Simulation summary

NiMo (Pm-3m)
functional: PBE
V/N: 13.4 A^3/atom

α-Ca
functional: r2SCAN
V/N: 43.1 A^3/atom
experiment: volume = 43.63 Å³/atom (299 K, diffraction)

cubic CdTe
functional: PET-OMat-S (machine-learned potential)
V/N: 36.4 A^3/atom
experiment: volume = 34.01 Å³/atom (diffraction)

L12 PdCu3 (Pm-3m), +0.8% biaxial strain in the (001) plane
functional: MEAM (force field)
V/N: 12.1 A^3/atom
experiment: unstrained PdCu3 (Pm-3m): volume = 12.56 Å³/atom (diffraction)

zinc-blende GaSb
functional: PBE
V/N: 30.0 A^3/atom

CaPd2As2 (I4/mmm)
functional: PBEsol
V/N: 18.6 A^3/atom

HfZr2N3 (I4/mmm)
functional: PBEsol
V/N: 11.6 A^3/atom

beta-PbO2 (P4_2/mnm), at 1.5 GPa
functional: WC
V/N: 14.6 A^3/atom
experiment: PbO2 (P42/mnm) at ambient pressure: volume = 13.87 Å³/atom (diffraction)

Heusler LuPd2In (Fm-3m)
functional: LDA
V/N: 17.5 A^3/atom

ordered In0.5Ga0.5N (R-3m), -3% biaxial strain in the (0001) plane
functional: PBE+D3
V/N: 10.7 A^3/atom

ordered Ga0.5Al0.5N (P-4m2)
functional: PET-OMAD-S (machine-learned potential)
V/N: 10.9 A^3/atom

TaW2 (I4/mmm)
functional: LDA
V/N: 15.9 A^3/atom

theta-TaN (P-6m2)
functional: r2SCAN
V/N: 10.8 A^3/atom
experiment: volume = 10.78 Å³/atom (diffraction)

AlB2-type TaB2
functional: r2SCAN
V/N: 9.1 A^3/atom
experiment: volume = 8.98 Å³/atom (diffraction)

InPd (Pm-3m)
functional: optB86b-vdW
V/N: 17.6 A^3/atom

Co2P (Fm-3m)
functional: PBE
V/N: 11.5 A^3/atom
experiment: Co2P (Pnma): volume = 10.92 Å³/atom (diffraction)

α-Sn, -1% uniaxial strain along [111]
functional: PBEsol
V/N: 34.8 A^3/atom
experiment: unstrained Sn (Fd-3m): volume = 34.19 Å³/atom (diffraction)

AuCu3-type YIn3 (Pm-3m), at 2 GPa
functional: PBE
V/N: 24.3 A^3/atom
experiment: YIn3 (Pm-3m) at ambient pressure: volume = 24.33 Å³/atom (diffraction)

Mo2IrCu (Pmm2)
functional: PBEsol
V/N: 14.0 A^3/atom

gamma-ZrH (P4_2/mmc)
functional: PBEsol
V/N: 12.7 A^3/atom
experiment: volume = 13.01 Å³/atom (diffraction)

c-BN
functional: PBEsol
V/N: 5.9 A^3/atom
experiment: volume = 5.91 Å³/atom (diffraction)

Sc2InN3 (Immm)
functional: PBEsol
V/N: 11.6 A^3/atom

Cd2STe (P-4m2), -0.75% biaxial strain in the (001) plane
functional: PET-OMat-S (machine-learned potential)
V/N: 30.8 A^3/atom

HfTaCN (P4/mmm)
functional: LDA
V/N: 10.9 A^3/atom